crystal & space group & system & experiment & theory & result \\
\hline
cubic SiB$_{2}$S$_{3}$ & Im-3 & - & - & time-dependent r2SCAN & main peak position of the TDDFT energy-loss function 19.5 eV \\
AlSb & Pa-3 & - & AlSb (zincblende, F-43m): bulk modulus = 58 GPa & r2SCAN+rVV10 & bulk modulus K 56 GPa \\
Zr10Co9CuSn2Bi8 & P-4 & - & - & DFT (r2SCAN) & shear elastic modulus 70 GPa; tensile modulus 178 GPa \\
rhombohedral CaLa$_{2}$Si$_{2}$S$_{2}$ & R-3m & - & - & DFT (r2SCAN) & atomic volume 23.4 A^3/atom \\
NaInSb3As & Pnma & temperature: 300, bands: hse06, carriers: electrons, doping: 19 & - & strained cells' levels (r2SCAN, without spin-orbit coupling) & CBM deformation potential E$_{def}$ 3.1 eV \\
2H-WSe$_{2}$ & - & - & smallest direct gap = 1.62 eV (300 K, piezoreflectance) & r2SCAN+rVV10 & calculated minimum direct energy gap 1.67 eV \\
tetragonal Co$_{5}$Ge$_{2}$B & I4/mcm & (101) slab & - & DFT (r2SCAN) & surface energy 1.48 J m-2 \\
rhombohedral Na$_{2}$Ga$_{3}$N$_{3}$H$_{2}$ & R3m & temperature: 300 & - & DFT (r2SCAN) & lattice contribution to the thermal conductivity at 300 K, maximized over direction (Boltzmann equation, r2SCAN functional) 30.62 W m⁻¹ K⁻¹; lattice contribution to the thermal conductivity at 300 K (directional average, single isotope per element, r2SCAN + BTE) 22.81 W m⁻¹ K⁻¹; 4-phonon to total scattering rate ratio for heat-carrying modes (phonon BTE, r2SCAN, 300 K) 10.9 %; r2SCAN BTE mean free path Λ$_{50}$ at 50% thermal conductivity accumulation at 300 K 36.9 nm; lattice thermal conductivity along the a axis at 300 K from the Boltzmann transport equation with r2SCAN 30.62 W m⁻¹ K⁻¹; lattice thermal conductivity along the b axis at 300 K (BTE, r2SCAN) 30.62 W m⁻¹ K⁻¹ \\
cubic Pt$_{3}$O$_{4}$ & Pm-3n & - & Pt3O4 (cubic): density = 12.3 g/cm³ & DFT (r2SCAN) & density ρ 12.18 g/cc; formation energy ΔE$_{cp}$ relative to the most competing phases -35 meV/atom; density of states at the Fermi level 0.64 per eV per atom \\
tetragonal Ba$_{2}$AgScO$_{4}$ & P4/mmm & - & - & a thermal average over PBEsol's bands (fitted to HSE06's, with spin-orbit coupling) & HSE06 conductivity effective mass of electrons 1.338 m0 \\
orthorhombic Zn$_{9}$Ga$_{4}$Te$_{11}$ & Pmm2 & - & - & r2SCAN+rVV10 & bulk modulus K 50 GPa \\
triclinic Bi$_{17}$W$_{3}$O$_{33}$ & P1 & - & - & HSE06, on the structure from r2SCAN+U, of the electrons alone, at long wavelengths & birefringence 0.203; RI 2.419 \\